| Compound | Symmetry | System | Method | Computed E<sub>g</sub>^dir [eV] | experiment |
|---|---|---|---|---|---|
| GaNa<sub>4</sub>Cl<sub>5</sub> | C2/m | (001)-plane biaxial strain: -2% | DFT-PBEsol | 3.794 | - |
| LaLuO3 | P3m1 | -0.8% biaxial strain in the (11-20) plane | HSE06@PBE | 6.138 | LaLuO3 (Pnma): optical gap 5.6 eV (at an unstated temperature, on a single crystal) |
| tungsten telluride (WTe<sub>2</sub>) | P-6m2 | (0001) plane strained biaxially by -1.5%, remaining dimensions unchanged | HSE03 | 1.437 | - |
| gamma-GaSe | R3m | at 4.5 GPa | HSE06+D3 | 1.899 | GaSe (R3m) at ambient pressure: band gap 2.0 eV |
| Al<sub>3</sub>Ga<sub>3</sub>ScN<sub>7</sub> | Cm | -1.5% strain applied along the [010] axis | DFT-HSE06 | 4.096 | - |
| C10H6S2 | P-1 | at 1 GPa | GW (G0W0@r²SCAN) | 4.298 | - |
| oxygen difluoride (OF<sub>2</sub>) | I4<sub>1</sub>/amd | at 0.5 GPa | rev-vdW-DF2 | 2.526 | - |
| AgGa2PSe2 | I-4m2 | - | DFT-HSE06 | 1.313 | - |